Simulation summary

With DFT-LDA, we obtain for monoclinic Ga$_2$AlCu$_6$Mg$_3$ in C2/m a cell volume per atom of 13 A^3/atom.
With EAM (force field), we obtain for tetragonal Mo$_8$W in I4/mmm ((100) biaxial strain, ε = +1.2%) a cell volume per atom of 16 A^3/atom.
Calculations on tetragonal In$_4$GeSb$_2$Te in I$\bar{4}$2m with PBEsol+D3(BJ) yield a cell volume per atom of 33 A^3/atom.
With PET-MAD-S 1.6 (machine-learned potential), we obtain for tetragonal ZnSrSi in I4$_1$md a cell volume per atom of 23 A^3/atom.
Calculations on monoclinic PbAgBr$_3$ in Pm ((001) biaxial strain, ε = -1.2%) with MACE-MPA-0 (machine-learned potential) (remark: doubtful) yield a cell volume per atom of 38 A^3/atom.
Calculations on B3AlP3As in Amm2 with HSE06 hybrid DFT yield a cell volume per atom of 14 A^3/atom.
Calculations on hexagonal TeO$_3$ in P6$_3$22 with r2SCAN meta-GGA yield a cell volume per atom of 11 A^3/atom. When TeO3 (R-3c) is measured, the volume is 11.27 Å³/atom (diffraction).
With PET-MAD-S 1.6 (machine-learned potential), we obtain for Mg2ZnHg3Se3Te3 in Cm a cell volume per atom of 30 A^3/atom.
With r2SCAN meta-GGA, we obtain for LuLi5F8 in I-4m2 a cell volume per atom of 10 A^3/atom.
Calculations on orthorhombic B$_3$NP$_2$ in Imm2 (+3% [010] uniaxial strain) with r2SCAN meta-GGA yield a cell volume per atom of 10 A^3/atom.
With HSE06+D3(BJ), we obtain for Ca3Sb2S4Te2 in R-3m (-1.5% biaxial strain in the (0001) plane) a cell volume per atom of 24 A^3/atom.
Calculations on trigonal ordered LiNbSe$_{1.5}$S$_{0.5}$ in P3m1 (-3% [11$\bar{2}$0] uniaxial strain) with PET-OMAD-S+D3(BJ) (machine-learned potential) yield a cell volume per atom of 16 A^3/atom.